Computed values

A sheet of 1T-SnSe2 (space group P-3m1) (1 layer) was studied in r2SCAN+rVV10, where its directionally averaged hole effective mass (harmonic mean) equals 0.362 m₀. The (100) surface of tetragonal InGaAl₂N₄ (space group I-4, No. 82) (4.6 Å film) was studied in PBE, where its mean NN distance equals 1.836 Å, its vertical distance between the film's topmost and bottommost nuclei equals 3.853 Å and its minimum distance between any two atoms equals 1.502 Å. The neutral P self-interstitial in orthorhombic Ga₂Al₃P₃As₂ (space group Imm2, No. 44) (30-atom cell, from the pure elements) was studied in PBE, where its formation enthalpy equals 3.01 eV. Within MACE-MPA-0 (machine-learned potential), tetragonal HfWTe₈ (space group P422, No. 89) is found to have a lowest zone-centre optic mode frequency (negative when imaginary) of 37.79 cm^-1. Within PBEsol, rhombohedral ordered Si₀.₅Ge₀.₂₅Sn₀.₂₅ (space group R3m, No. 160) is found to have an E_form of 0.11 eV atom⁻¹. Within PBEsol, orthorhombic ordered Ta₀.₂₅Nb₀.₇₅N (space group Fmm2, No. 42) is found to have an E_form of -1.37 eV atom⁻¹. When bulk PbI2 (P-3m1) is measured, the band gap is 2.4 eV (approximate). Within rVV10, a two-dimensional (2D) nanosheet of 2H-PbI₂ (space group P-3m1, No. 164) (3 layers) is found to have a calculated bandgap of 2.16 eV. In experiments on SnTe (Fm-3m), a = 6.33 Å and the density is 6.48 g/cm³. β-SnTe was studied in PBEsol, where its a equals 6.291 Å, its density equals 6.570 g/cm3, its mean NN distance equals 3.146 Å and its average distance from Sn to its 6 nearest neighbors equals 3.146 Å. Within r2SCAN, K2PtC2 (space group P-3m1) is found to have a mean atomic volume of 23.7 Å³ per atom. Experiment gives the (110) surface of GaAs (F-43m) an electron affinity of 4.07 eV (single crystal, (110) face, photoelectric threshold minus gap). The (110) surface of cubic GaAs (16.1 Å film) was studied in SCAN, where its electron affinity χ equals 4.02 eV. Within PBEsol, monoclinic CsAlS₂ (space group C2/c, No. 15) is found to have a directionally averaged hole effective mass (harmonic mean) of 1.815 m₀, a Hill shear modulus of 8.60 GPa, a Young's modulus (Voigt–Reuss–Hill average) of 22.10 GPa, a highest Γ-point phonon frequency of the simulation cell of 519.0 cm^-1, a Poisson's ratio (Hill) of 0.284 and a longitudinal sound velocity vl (polycrystalline) of 3.034 km/s. The (010) surface of monoclinic NaOH (space group P2₁/m, No. 11) (8.4 Å film) was studied in HSE06@PBE, where its calculated smallest direct gap equals 4.289 eV. A neutral Cu vacancy (site 2 of 2) in ScCu2AlO4 (space group P2/m) (32-atom cell, from the pure elements) was studied in LDA, where its formation enthalpy equals 1.16 eV. Experimentally, the (10-10) surface of GaN (P63mc) has an electron affinity of 4.06 eV ((10-10) face, scanning tunnelling spectroscopy in vacuum). Within vdW-DF-cx, the (10-10) surface of wurtzite GaN (space group P6₃mc, No. 186) (11.0 Å film) is found to have an electron affinity χ of 3.99 eV. The (100) surface of Cu3In2AlO6 (space group C2/m) (14.3 Å film) was studied in LDA (remark: doubtful: it includes the strain energy of another functional's geometry), where its γ_surf equals 2.10 J/m^2. Within PBEsol, LiSrAl2InP4 (space group P-42m) is found to have a directionally averaged hole effective mass (harmonic mean) of 1.446 m₀. monoclinic YInScAlN₄ (space group P2/m, No. 10) was studied in PBE, where its mean electronic dielectric constant ε∞ equals 8.537 and its zero-frequency electronic refractive index (directional average) equals 2.922. 3C-SiC (space group F-43m, No. 216) was studied in PBEsol (remark: doubtful), where its ΔE_mix vs. Fd-3m Si and Fd-3m C equals -248.2 meV per atom. Within PBE, the (11-20) surface of trigonal SrZn₂Sb₂ (space group P-3m1, No. 164) (4.6 Å film) is found to have a γ_surf of 0.37 J/m^2. The (100) surface of monoclinic ordered RuGe₀.₅Si₀.₅ (space group P2₁, No. 4) (14.4 Å film) was studied in r2SCAN (remark: doubtful: it includes the strain energy of another functional's geometry), where its γ_surf equals 1.94 J/m^2. orthorhombic ordered Ni₂Ge₀.₅Si₀.₅ (space group Pmn2₁, No. 31) was studied in PET-OMat-S (machine-learned potential), where its E_form equals -0.42 eV atom⁻¹. Within r2SCAN, O substituting for N in HfZrCN (space group R3m) (25% O) is found to have an a of 3.259 Å, a lattice constant c of 16.04 Å, an avg. dopant–NN distance (6 neighbors) of 2.364 Å and a lattice volume change on a per-atom basis of 0.100 %. tetragonal Sr₂TiNbO₆ (space group P4/mmm, No. 123) was studied in r2SCAN, where its mean atomic volume equals 12.6 Å³ per atom. Experiment gives GeS0.5Se0.5 (alloy, Pnma) a smallest direct gap of 1.38 eV (polarised absorption and photoreflectance). Within LDA, monoclinic ordered GeS₀.₅Se₀.₅ (space group P2₁/m, No. 11) is found to have a calculated smallest direct gap of 1.027 eV.